| Formula | Space group | Case | Functional | Remark | Result | observed |
|---|---|---|---|---|---|---|
| BaCa3O4 | Cmmm | - | LDA (VWN) | - | calculated lowest direct bandgap 2.722 eV | - |
| VWAl | P3m1 | - | r²SCAN | - | calculated band gap 0.00 eV | - |
| C12H12S4 | P21/c | P = 8 GPa | HSE06+D3(BJ) | doubtful: the cell isn't fully relaxed | atomic volume 7.8 A^3/atom | C12H12S4 (P21/c) at ambient pressure: volume 10.66 Å³/atom (296 K, diffraction) |
| In2AsP | P4/nmm | - | vdW-DF3-opt2 | - | electronic DOS in a window of about ±0.4 eV centered on the Fermi energy 0.470 states/eV per atom | - |
| Bi2O2Se | Immm | at the lattice parameters of Bi2O2S | PBEsol | doubtful | directional harmonic mean hole mass ⟨1/mh*⟩⁻¹ 0.548 m_0 | unstrained Bi2O2Se (I4/mmm): hole mass 2.41 m_e (single crystal, longitudinal, ARPES) |
| delafossite CuAlO2 | R-3m | - | LDA | - | directional harmonic mean hole mass ⟨1/mh*⟩⁻¹ 2.225 m_0 | hole mass 0.9 m_e (delafossite 3R, single crystal, in the basal plane, 300 K, ARPES) |
| Ag2PuCl6 | C2/m | - | r²SCAN | - | magnetic moment per atom 0.44 μ_B/atom | - |
| Mg2Zn3Se2O3 | P1 | on the lattice of Mg2Zn3S2O3 | r²SCAN | - | CBM effective mass 0.21 m_0 | - |
| Ta4VW | Pmma | - | GAM | - | atomic volume 17.1 A^3/atom | - |
| SiBr3At | Pmn21 | - | HSE06+D3 | - | atomic volume 41.9 A^3/atom | - |
| Ag6Cu2Zn | Fmmm | - | r2SCAN+rVV10 | - | ΔEf 0.04 eV/atom | - |
| Ca3YNP2 | Immm | - | r²SCAN | - | isotropic shear modulus μ (Hill approximation) 52.10 GPa; isotropic Young's modulus in the Voigt–Reuss–Hill (VRH) scheme 126.2 GPa; νH 0.212; polycrystalline longitudinal sound velocity 6.849 km s⁻¹; transverse sound velocity vt of the polycrystalline aggregate 4.142 km s⁻¹ | - |
| Bi3SbS3 | P21/m | (100)-plane biaxial strain: -1% | PBEsol | - | calculated lowest direct bandgap 0.621 eV | - |
| CdBe2S2Se | R3m | - | PBEsol | doubtful | one-third of the trace of the high-frequency dielectric tensor 6.467; mean long-wavelength refractive index 2.543 | - |
| Zn2Ge2PAs3 | P1 | -2% uniaxial strain along [100] | r²SCAN | - | a 6.703 Å; lattice constant b 6.848 Å; lattice constant c 7.989 Å; mass density 5.082 g cm⁻³; mean nearest-neighbour distance 2.369 Å; shortest bond length from As to its first coordination sphere 2.370 Å | - |
| SO2 | Aea2 | P = 1.5 GPa | EV93 | - | CBM effective mass 2.49 m_0 | - |
| CsHg2InTe4 | I222 | - | DD-r2SCANH | - | calculated band gap 2.42 eV | - |
| C5FeO5 | C2/c | - | rVV10 | doubtful | directional harmonic mean hole mass ⟨1/mh*⟩⁻¹ 5.862 m_0 | - |
| Co4AsP3S4 | Cm | - | GW (G0W0 from HSE06) | doubtful | calculated lowest direct bandgap 1.568 eV | - |
| Ba4Bi2Se | I4/mmm | - | LDA | doubtful: it includes the strain energy of another functional's geometry | ΔEf -1.09 eV/atom | - |
| MgHfYAg | P4mm | at the lattice parameters of MgHfZrAg | TM | - | electronic DOS in a window of about ±0.2 eV centered on the Fermi energy 1.058 states/eV per atom; mean Fermi velocity ⟨vF⟩ 2.775 10⁵ m/s | - |
| TaAs | I41md | +2% [100] uniaxial strain, lateral dimensions fixed | r²SCAN | - | E_strain 6.055 meV per atom; σ_uniaxial (tensile > 0) 5.499 GPa | - |
| CaAuSb | P63mc | - | PET-OMat-S (machine-learned potential) | - | lowest zone-center optical phonon frequency (negative if imaginary) 40.25 cm^-1 | - |
| CaLu2TiP4 | P2/m | - | MACE-MPA-0 (machine-learned potential) | - | isotropic shear modulus μ (Hill approximation) 54.74 GPa; isotropic Young's modulus in the Voigt–Reuss–Hill (VRH) scheme 135.7 GPa; νH 0.239; polycrystalline longitudinal sound velocity 5.254 km s⁻¹; transverse sound velocity vt of the polycrystalline aggregate 3.075 km s⁻¹; Debye temperature (elastic) 373.1 K | - |